DFT results

| Compound | Symmetry | System | Method | Remark | Result | experiment |
|---|---|---|---|---|---|---|
| Ti2Ni2GeSi | P21/m | +1% biaxial strain in the (010) plane, other dimensions held | r2SCAN | - | E_strained − E_unstrained 3.150 meV atom⁻¹; average in-plane stress (tensile positive) 3.861 GPa | - |
| PtHfS4 | P2/m | +1.6% biaxial strain in (001), no Poisson relaxation | PBE0+D3(BJ) | - | theoretical smallest direct gap 2.581 eV | - |
| orthorhombic CaTiO3 | Pnma | +0.5% uniaxial strain along [001] | r2SCAN0 | - | theoretical bandgap 4.94 eV | unstrained CaTiO3 (Pnma): band gap = 3.62 eV |
| anatase-type ZrO2 | - | +3% strain along [001], no Poisson relaxation | PBEsol | without LO-TO splitting | highest Γ-point phonon frequency 598 cm⁻¹ | unstrained ZrO2 (monoclinic, P21/c): highest zone-centre phonon = 753 cm⁻¹ (powder, Raman spectroscopy) |
| NbFeBa2O6 | P4/mmm | (110)-plane biaxial strain: -0.8% | AM05 | - | mean density of states in a window of roughly ±0.2 eV centred on E_F 0.263 states/eV per atom; spin polarisation near the Fermi level -40.27 %; maximum local spin moment 3.257 μ_B | - |
| Pd3Ti3GeSi2 | P-62m | -3.6% biaxial strain in (0001), no Poisson relaxation | PBE | - | theoretical bandgap 0.00 eV | - |
| Sn2Ge5Si | P3m1 | -1.6% biaxial strain in the (0001) plane | GFN1-xTB (tight binding) | - | atomic volume 25.4 Å³/atom | - |
| ordered In1.5Al0.5O3 | R-3 | R3 ordering, 12% unlike pairs | LDA | - | effective mass of electrons 0.20 m_e | - |
| InAu2 | P63/mmc | - | PBEsol | - | mean density of states in a window of roughly ±0.2 eV centred on E_F 0.286 states/eV per atom | - |
| Al4PAsSb2 | P3m1 | - | PBEsol | - | wavenumber of the lowest-lying optical phonon at the Brillouin zone centre (negative if imaginary) 38.97 cm⁻¹ | - |
| NiFe | Pm-3m | - | PBE | - | mean density of states in a window of roughly ±0.2 eV centred on E_F 1.536 states/eV per atom; average v_F 2.725 10⁵ m/s; spin polarisation near the Fermi level -77.99 %; maximum local spin moment 2.730 μ_B | Fe0.5Ni0.5 (alloy, Fm-3m): ordered moment = 2.54 μB (single crystal, for Fe, 300 K, disordered, neutron scattering) |
| ordered In0.5Ga0.5As | R-3m | in the unit cell of InGaTe2 | PBE | - | theoretical bandgap 0.00 eV | In0.5Ga0.5As (alloy): band gap = 0.8 eV (polycrystal, 100 K, direct, n = 5e16 to 2.5e18 cm-3, photoconductivity) |
| rock-salt PbSe | Fm-3m | (111)-plane biaxial strain: +1% | PBEsol | doubtful: the gap is so narrow that the bands may be crossed or inverted | theoretical bandgap 0.05 eV | unstrained PbSe (rocksalt, Fm-3m): band gap = 0.26 eV (direct) |
| SnMn3As | R-3m | - | HSEsol | not the ground state | theoretical bandgap 0.00 eV | - |
| Heusler Ni2MnGe | - | -3% [001] uniaxial strain | PBEsol | - | theoretical bandgap 0.00 eV | - |
| GeBiInS4 | I-4m2 | pressure: 2 GPa | PET-OMAD-S (machine-learned potential) | - | atomic volume 22.0 Å³/atom | - |